When trigonal Si₃Ge₂Sn (#156) (uniaxial strain ∥ [0001]: -2.4%) is calculated with WC, the computed electronic band gap is 0.00 eV.
When cubic Ti₃AuN (#221) (+3% biaxial (001) strain at constant perpendicular cell length) is calculated with HISS, the computed electronic band gap is 0.00 eV.
We ran LDA (VWN) on NaSnSb (R3m) and found that its computed electronic band gap is 0.00 eV.
When CoPt2Ni (P2/m) (+1.2% biaxial strain in the (001) plane) is calculated with LAK, the computed electronic band gap is 0.00 eV.
When tetragonal SiGeO₄ (#82) is calculated with r2SCAN, the computed electronic band gap is 5.59 eV.
When trigonal Pd₃CuAg₂ (#164) is calculated with HSE06, the computed electronic band gap is 0.00 eV.
We ran HSE06 on PbSi6C (P3m1) and found that its computed electronic band gap is 0.00 eV.
We ran PBEsol on trigonal Ga₃P₂Sb (#156) and found that its computed electronic band gap is 0.00 eV. Measurements on Ga3P2Sb (alloy, F-43m) find a band gap of 1.65 eV (film).
We ran rSCAN on tetragonal Al₂GeSe (#122) (ε_biax = +2% in the (001) plane) and found that its computed electronic band gap is 1.55 eV.
We ran HSE03 on rhombohedral LaZnPO (#166) (uniaxial strain ∥ [112̄0]: -3%) and found that its computed electronic band gap is 1.68 eV. In the lab, unstrained LaZnPO (P4/nmm) shows a band gap of 1.5 eV (approximate).
We ran LDA on orthorhombic Cu₂SiS₃ (#36) (ε_biax = +0.75% in the (010) plane) and found that its computed electronic band gap is 1.15 eV. Measurements on unstrained Cu2SiS3 (Cc) find a band gap of 2.56 eV (powder).
We ran MS2 on SrGaH5 (F-43m) and found that its computed electronic band gap is 3.38 eV.